Calculated properties

Compound, Symmetry, System, Theory, Remark, Result, experiment
trigonal Zn5MgO6, "P3m1, no. 156", -1% [1-100] uniaxial strain, PET-MAD-S 1.6 (machine-learned potential), -, "strain energy 0.490 meV per atom; uniaxial stress (+ tensile, − compressive) -1.253 GPa", -
AsNbO4, Cmmm, -, MACE-MPA-0 (machine-learned potential), -, cell volume per atom 12.5 Å3/atom, -
trigonal Zn2HgMgS4, "P3m1, no. 156", "P3m1-ordered, unlike-pair fraction 30%", PBE, -, "E − E(P3m1 order, 20% unlike pairs) 0.653 meV per atom", -
orthorhombic AlScYN3, "Imm2, no. 44", under biaxial strain of +1.2% in the (001) plane, r2SCAN, -, unit cell dimension a 3.189 Å; unit cell dimension b 4.715 Å; unit-cell parameter c 9.450 Å; density ρ 4.741 g/cm³; mean nearest-neighbor separation 2.169 Å; minimum first-shell distance around Sc 2.164 Å, -
4H-zinc sulfide, -, -, r2SCANh, -, calculated bandgap 3.53 eV, band gap 3.85 eV (4H)
omega-titanium, -, -, PBE, -, DOS within ~0.2 eV of EF 0.984 states/eV per atom; direction-averaged Drude plasma frequency 2.966 eV; free-carrier plasma energy in the ab plane 2.940 eV; c-axis Drude plasma frequency 3.018 eV; direction-averaged ρλ 15.86 10⁻¹⁶ Ω m²; in-plane ρ0 × λ (⊥ c) 15.29 10⁻¹⁶ Ω m², Ti (P63/mmc): plasma energy 2.52 eV (Drude fit by eye to infrared optical constants)
rhombohedral ZnMgSi2O6, "R3, no. 146", with the lattice vectors of MgZnGe2O6, PBE, -, hole effective mass (harmonic mean over directions) 1.826 m_0, -
W2SeTe3, P3m1, P3m1 order with 7% unlike pairs, rev-vdW-DF2, -, unit cell dimension a 3.476 Å; unit-cell parameter c 13.86 Å; density ρ 9.500 g/cm³; mean nearest-neighbor separation 2.677 Å, -
trigonal Hg2STe, "P3m1, no. 156", -, PET-OMat-S (machine-learned potential), -, softest optical mode frequency at q = 0 (negative if unstable) 18.40 1/cm, -
rhombohedral antimony trisulfide, "R-3m, no. 166", "ε_biax = +1% in the (0001) plane, all other strains zero", PBE+D3(BJ), doubtful: the gap is so narrow that the bands may be inverted, hole effective mass (harmonic mean over directions) 0.329 m_0, -
cubic zinc oxide, "F-43m, no. 216", -, WC, without LO-TO splitting, ω_max(Γ) 386 1/cm, "ZnO (P63mc): highest zone-centre phonon 552 cm⁻¹ (the silent B1 mode, at 10 K, by inelastic neutron scattering, on a single crystal)"
CsCl-type ruthenium monosilicide, -, -, r2SCAN, -, isotropic aggregate VP 7.119 km/s; transverse wave speed cT in a polycrystalline solid 3.658 km/s; Debye characteristic temperature from elastic data 527.2 K, -
GeSi4, C2, -, PBE, -, cell volume per atom 21.0 Å3/atom, -
orthorhombic Ti3TaSi4, "Pmmm, no. 47", under biaxial strain of +1% in the (100) plane, PBEsol, -, DOS within ~0.2 eV of EF 0.592 states/eV per atom; strain energy 2.097 meV per atom; mean in-plane stress σ∥ (positive = tensile) 2.237 GPa, -
cubic NiMoSi, "F-43m, no. 216", -, PBE, -, net magnetic moment μ 0.52 μB per atom, -
orthorhombic NbTaAsP, "Imm2, no. 44", under biaxial strain of +0.75% in the (001) plane, r2SCAN, "doubtful: the average over energy may be far from the value at the Fermi level itself, and can even change the other way", DOS within ~0.2 eV of EF 0.153 states/eV per atom, -
CrVO4-type iron phosphate, -, under biaxial strain of -2% in the (001) plane, PET-OMat-S (machine-learned potential), -, strain energy 7.504 meV per atom; mean in-plane stress σ∥ (positive = tensile) -5.401 GPa, -
tetragonal Au2BaPAs, "I4mm, no. 107", -, SevenNet-0 (machine-learned potential), without LO-TO splitting, ω_max(Γ) 259 1/cm, -
MoN, P63/mmc, -0.8% uniaxial strain along [0001], MACE-MPA-0 (machine-learned potential), -, "strain energy 1.484 meV per atom; uniaxial stress (+ tensile, − compressive) -5.994 GPa", -
hexagonal tantalum nitride, "P6_3mc, no. 186", -, CHGNet 0.3.0 (machine-learned potential), doubtful: it relaxed to a cell whose proportions differ from the given one's by over 8%, cell volume per atom 13.3 Å3/atom, TaN (P6/mmm): volume 11.28 Å³/atom (diffraction)
hexagonal Ru3LaSi2, "P6/mmm, no. 191", initial symmetry P63/m, PBE, -, DOS within ~0.4 eV of EF 0.850 states/eV per atom, -
rhombohedral Cd5SeTe4, "R3m, no. 160", "ε_biax = -3.6% in the (0001) plane, all other strains zero", bond-order (force field), -, strain energy 24.98 meV per atom; mean in-plane stress σ∥ (positive = tensile) -3.547 GPa, -
orthorhombic Pb2SiC, "Pmm2, no. 25", -, LDA, -, DOS within ~0.2 eV of EF 0.344 states/eV per atom; average Fermi velocity 8.447 10⁵ m/s, -
orthorhombic Cd3SeTe2, "Imm2, no. 44", under +1.2% shear between [010] and [100], LAK, -, calculated bandgap 1.33 eV, -
NbAl12, Im-3, -, PBE, -, DOS within ~0.4 eV of EF 0.472 states/eV per atom, -
calomel (mercurous chloride), -, "ε_biax = +2% in the (100) plane, all other strains zero", r2SCAN, -, average electron effective mass 0.78 m_0, -
MoSSe, -, nanosheet, PBEsol, -, calculated lowest direct bandgap 1.647 eV, -
tetragonal FeMn, "P4/mmm, no. 123", under biaxial strain of -1.5% in the (100) plane, LDA, doubtful; without LO-TO splitting, ω_max(Γ) 208 1/cm, -
β-sodium disulfide, "P6_3/mmc, no. 194", -, r2SCAN, -, calculated bandgap 1.67 eV, -
monoclinic Sn2GeSi3N8, "Pm, no. 6", under biaxial strain of -1% in the (001) plane, PBE0@PBE, -, calculated lowest direct bandgap 4.004 eV, -
LiAlPI, P63mc, +1% biaxial strain in the (0001) plane, PBEsol, -, cell volume per atom 26.2 Å3/atom, -
delafossite silver aluminate, "R-3m, no. 166", -3.6% [0001] uniaxial strain, GLLB-SC, -, calculated lowest direct bandgap 4.375 eV, -